First-principles data

Formula  Space group  Case  Theory  Remark  Result  measured
CHf$_2$N  #123  (1,1) superlattice  PET-OMat-S (machine-learned potential)  -  volume per atom 12.1 Å^3/atom  -
CoNiPt  #156  -  PET-OMat-S (machine-learned potential)  -  volume per atom 12.8 Å^3/atom  -
MoTe$_2$  -  2D slab, two monolayers stacked with a 180° twist, tellurium above tellurium  vdW-DF-cx  -  ionization energy 5.00 eV  -
PdPtAs4  P-1  1 + 1 superlattice  MACE-MPA-0 (machine-learned potential)  -  bulk elastic modulus 99 GPa  -
GeNiPdSi  #6  -  DFT-PBE  -  electronic DOS in a window of about ±0.4 eV centered on the Fermi energy 0.278 states/eV per atom  -
AlInN$_4$ScY  #6  (2,2) superlattice  DFT-PBE  -  CBM effective mass 0.40 m₀  -
ordered ThNBr$_{0.5}$Cl$_{0.5}$  #99  (1,1) superlattice  DFT-PBEsol  -  aggregate shear-wave velocity V$_S$ 2.243 km s⁻¹; Debye characteristic temperature from elastic data 274.9 K  -
zinc-blende GaP  #216  -  DFT (r2SCAN)  -  volume per atom 20.6 Å^3/atom  volume = 20.24 Å³/atom (diffraction)
PtSeTe  P3m1  -  DFT-PBEsol  -  cell length a 3.915 Å; c-axis lattice parameter 4.924 Å; density ρ 10.20 g cm⁻³; average nearest-neighbor distance ⟨d$_{NN}$⟩ 2.600 Å; average distance between Pt and its 6 nearest neighbours 2.611 Å  -
FeNi$_2$  #187  -  DFT (r2SCAN)  -  volume per atom 10.9 Å^3/atom  -
AgPb  P4/mmm  1 + 1 superlattice  PET-OMat-S (machine-learned potential)  doubtful  E$_{form}$ 0.09 eV/atom  -
SSeZr  -  2D slab, 2L, parallel, top-layer S over bottom-layer Zr  r2SCAN+rVV10  doubtful  ionization energy 6.27 eV  -
OTl$_2$  -  2D slab, 2L, parallel orientation, Tl eclipsing Tl  DFT-PBEsol  -  calculated band-gap energy 0.36 eV  -
TaV  #65  (1,1) superlattice  DFT-PBE  -  density ρ 11.97 g cm⁻³; average nearest-neighbor distance ⟨d$_{NN}$⟩ 2.711 Å; cell length a 3.216 Å; b 4.582 Å; c-axis lattice parameter 4.365 Å; average distance between V and its 8 nearest neighbours 2.755 Å  -
MoSeTe  -  2D slab, 2L, parallel, top-layer Te over bottom-layer Se  DFT (LDA)  doubtful  ionization energy 5.75 eV  -
Ni4SiGe3  Pm  -  DFT (r2SCAN)  -  volume per atom 12.9 Å^3/atom  -
AsNbPV  #44  -  PW91  -  electronic DOS in a window of about ±0.4 eV centered on the Fermi energy 0.374 states/eV per atom  -
ordered CdS$_{0.25}$Se$_{0.5}$Te$_{0.25}$  #47  -  LAK  doubtful: it includes the strain energy of another functional's geometry  E$_{form}$ -0.58 eV/atom  -
ordered HfSTe$_{0.5}$Se$_{0.5}$  #8  (1,1) superlattice  rev-vdW-DF2  -  E$_{form}$ -1.39 eV/atom  -
ordered SnS$_{1.5}$Te$_{0.5}$  #5  -  DFT (r2SCAN)  -  average distance between Sn and its 4 nearest neighbours 2.502 Å  -
S$_2$V  -  2D slab, 2L, parallel orientation, S eclipsing S  PBE+D3(BJ)  -  cell length a 3.137 Å; average nearest-neighbor distance ⟨d$_{NN}$⟩ 2.343 Å; separation of the outermost nuclei along the surface normal 9.302 Å; centre-to-centre interlayer spacing 6.315 Å  -
As$_2$Ga$_3$P  #119  -  DFT-PBE  -  volume per atom 22.7 Å^3/atom  -
Sb$_2$SeTe$_2$  -  2D slab, 2L, θ = 180°, Se atop Te  HSE06@PBE  doubtful  ionization energy 4.49 eV  -
YBiO2Cl2  Pmm2  3 + 3 superlattice  DFT-PBE  doubtful: it includes the strain energy of another functional's geometry  E$_{form}$ -2.14 eV/atom  -